When ZnNa2Ge2Se6 (I4/mcm) is measured, the volume is 25.62 Å³/atom (293 K, diffraction). HSE06 gives tetragonal ZnNa2Ge2Se6 (I4/mcm) an average volume per atom of 27.1 Å3/atom.